DFT results

Formula & Symmetry & Case & observed & Method & Result \\
\hline
NaBi3O4I2 & Amm2 & - & - & HSE06 with spin-orbit coupling & fraction of the CBM spin texture along a single axis (HSE06) 64 %; HSE06 spin splitting at the conduction band minimum 377 meV; E$_{g}$ (HSE06+SOC) 2.02 eV; spin splitting at the top of the valence band with the HSE06 hybrid functional 8 meV; Rashba parameter at the conduction band minimum (HSE06) 2.11 eV Å; overall single-axis fraction of the CBM spin texture (HSE06) 55 % \\
monoclinic As$_{2}$MgO$_{10}$Ti$_{2}$ & No. 14 & - & - & r2SCAN meta-GGA & cell volume per atom 12.5 Å3/atom \\
PdGeO3 & Pmma & - & - & derived from perturbation theory for the dielectric response (r2SCAN) & difference between the in-plane principal refractive indices 0.309 \\
Ru2CuSb & Fm-3m & element: Sb & - & PET-OMAD, harmonic (on a structure that the potential relaxed and DFT didn't) & lowest Γ-point optical phonon frequency from a machine-learned potential (negative if imaginary) 153 cm^-1; highest Γ-point phonon frequency without LO-TO splitting (machine-learning potential) 212 cm^-1; phonon ω$_{min}$ over cell-doubling q (ML potential, < 0 if imaginary) 76 cm^-1; wavenumber of the largest imaginary mode from a machine-learned force field (written as negative, 0 if absent) 0 cm^-1; maximum phonon frequency (machine-learning potential) 238 cm^-1; average phonon frequency from a machine-learning interatomic potential 159 cm^-1 \\
1T-RhTe2 & P-3m1 & - & - & linear response in r2SCAN & λ$_{ep}$ 0.86 \\
hexagonal ScPdSn intermetallic & No. 190 & - & - & DFT (PBEsol) & direction-averaged CLTE (PBEsol, full QHA, T = 300 K) 12.6 10⁻⁶/K; magnitude ratio of negative to positive mode contributions to the CTE at room temperature (PBEsol) 0.0 % \\
tetragonal F$_{2}$H$_{2}$Rb$_{2}$Sr & No. 139 & - & - & r2SCAN+rVV10 & cell volume per atom 23.0 Å3/atom \\
orthorhombic P$_{2}$S & No. 20 & - & - & r2SCAN+rVV10 & cell volume per atom 23.9 Å3/atom \\
ThSnO3 & P4/nmm & - & - & r2SCAN meta-GGA & high-frequency dielectric constant 5.70 \\
Ba(SCN)2 & C2/c & gap: HSE06, wavelength: 589, thickness: 500 & - & r2SCAN with independent particles and HSE06's gap, at long wavelengths & n(0) (IPA) 1.89; static birefringence Δn (IPA) 0.627 \\
orthorhombic GeHSr & No. 63 & - & - & phonons alone in r2SCAN, at 300 K & electron MFP at room temperature from r²SCAN 5.7 nm \\
hexagonal TaBe$_{2}$ intermetallic & No. 191 & - & TaBe2 (Fd-3m): density = 9.577 g/cm³ (X-ray density) & r2SCAN meta-GGA & crystal density 9.70 g cm⁻³; signed distance to the hull of all other phases (positive above) 21 meV per atom; atomization energy per atom 5.41 eV/atom; DOS at E$_{F}$ 0.30 per eV per atom \\
tetragonal barium strontium copper oxide BaSrCu$_{4}$O$_{4}$ & No. 119 & - & - & r2SCAN meta-GGA & theoretical band gap E$_{g}$ 1.91 eV \\
cubic CuBr (cuprous bromide) & No. 225 & - & CuBr (F-43m): volume = 23.03 Å³/atom (diffraction) & DFT (PBEsol) & cell volume per atom 18.2 Å3/atom \\
Hf2CTe & P63/mmc & - & - & DFT (PBEsol) & electrical resistivity due to phonon scattering at room temperature along the least resistive direction 12.29 uOhm cm; ratio of the largest to the smallest principal resistivity 1.32; line resistivity at 8 nm linewidth and 300 K (square cross-section) 37.8 uOhm cm \\
rhombohedral LiNi$_{2}$Al$_{4}$ intermetallic & No. 166 & - & - & r2SCAN meta-GGA & crystal density 4.08 g cm⁻³; signed distance to the hull of all other phases (positive above) 25 meV per atom; atomization energy per atom 4.10 eV/atom; DOS at E$_{F}$ 0.34 per eV per atom \\